First-principles data

1. 4H-silicon carbide (P6_3mc), at p = 12 GPa: Tersoff (force field) cell volume per atom 9.6 Å³/atom; vs experimental value: SiC (51-layer polytype, R3m) at ambient pressure: volume 10.34 Å³/atom (diffraction)